Computed values

With Boltzmann equation in r2SCAN, we obtain for alpha-CsSb (P212121) (temperature: 300) a lattice thermal conductivity (κ_xx + κ_yy + κ_zz)/3 at 300 K in r2SCAN of 0.25 W/(m K), a r2SCAN BTE phonon thermal conductivity κ_ph in the direction of poorest heat conduction at 300 K of 0.19 W/(m K), a κ_L anisotropy (max/min) at 300 K from the r²SCAN phonon BTE of 1.94, a ⟨Γ/ω⟩ (phonon BTE, r2SCAN, 300 K) of 4.60 % and a Wigner coherence term as a fraction of the total lattice thermal conductivity at 300 K (r2SCAN, Boltzmann transport) of 29.00 %.

Calculations on rhombohedral Sb2O3F3 (R32) with r2SCAN+rVV10 yield an intraband plasma frequency for a-axis polarisation of 3.22 eV, a ħω_p,b of 3.22 eV, an intraband plasma frequency for c-axis polarisation of 3.79 eV and a ħω_p (largest principal component) of 3.79 eV.

With Boltzmann equation in the hybrid HSE06, we obtain for rhombohedral K7CaSc(CN2)6 (R3m) (temperature: 300) a phonon ⟨Γ/ω⟩ at 300 K (HSE06, BTE) of 8.75 %.

With r2SCAN+U with independent particles and r2SCAN+U's gap, at long wavelengths, we obtain for tetragonal Ba2CuWO6 (I4/mmm) a zero-frequency birefringence at the independent-particle level of 0.168 and a n(0) (IPA) of 2.32.

Calculations on AgGa2AsS2 (P-4m2) with HSE06 yield a computed E_g (direct) of 1.26 eV, a computed band gap in the presence of spin-orbit coupling of 1.20 eV, a mass per unit volume of 4.81 g cm⁻³ and a decomposition energy (negative if stable) of 38 meV atom⁻¹.

Calculations on orthorhombic PtSbAs (Pca21) with HSE06 yield a computed E_g (direct) of 0.82 eV, a mass per unit volume of 10.78 g cm⁻³ and a decomposition energy (negative if stable) of 25 meV atom⁻¹.

Calculations on cubic TlTaO3 (Pm-3m) with r2SCANh, of the electrons alone, at long wavelengths yield an optical anisotropy Δn of 0.000 and a refractive index of 2.509.

Calculations on triclinic Ga3OBr5 (P-1) with r2SCAN+rVV10 yield a computed E_g of 3.50 eV.

Calculations on AlSiO2N (Cc) with r2SCAN yield a formation energy of -2.49 eV per atom.

Calculations on trigonal CsK2P (P-3m1) with r2SCAN+rVV10 yield an elastic shear modulus of 7 GPa and a Young's modulus (Y) of 19 GPa.

Calculations on CuAu-ordered CuInS2 (P-4m2) with HSE06 yield a mean atomic volume of 21.5 A^3/atom. Measurements on CuInS2 (I-42d) find a volume of 21.20 Å³/atom (diffraction).

With Boltzmann equation in r2SCAN, with Mo's mass set to 183.8, we obtain for AlMoO4 (C2/m) (temperature: 300, mass of: Mo, mass: 183.8) a r2SCAN Boltzmann-transport lattice thermal conductivity κ_lat at 300 K, averaged over x, y and z, with the mass of one element artificially changed of 25.11 W/(m K), a lattice thermal conductivity along the most conductive direction at 300 K (BTE, r2SCAN, atomic mass of one element changed) of 34.91 W/(m K), a lattice thermal conductivity along the least conductive direction at 300 K (BTE, r2SCAN, one element's atomic mass modified) of 14.45 W/(m K), a r2SCAN-BTE phonon thermal conductivity anisotropy factor (highest/lowest direction) at 300 K after changing the atomic mass of one element of 2.42, an isotopically pure average lattice thermal conductivity at 300 K (r2SCAN, BTE, one element's mass changed) of 26.58 W/(m K) and a mean phonon Γ/ω at 300 K (r2SCAN BTE, atomic mass of one species altered) of 1.07 %.